Computed values

zinc-blende gallium(III) arsenide, +1.6% strain applied along the [110] axis by PBE+D3(BJ) (remark: without LO-TO splitting) => maximum zone-center phonon frequency (no LO-TO splitting) 268 1/cm; vs expt.: unstrained GaAs (F-43m): highest zone-centre phonon = 269 cm⁻¹ (far-infrared ellipsometry)
TaWC (space group P3m1) by SevenNet-l3i5 (machine-learned potential) (remark: without LO-TO splitting) => maximum zone-center phonon frequency (no LO-TO splitting) 520 1/cm
MgS2 (space group C2/m) by HSE06@PBE => computed band-gap energy 2.06 eV
Zn2Sn2P3As (space group C2), -1% biaxial strain in the (010) plane by PBEsol+U => m_h* (harmonic average over directions) 0.142 m0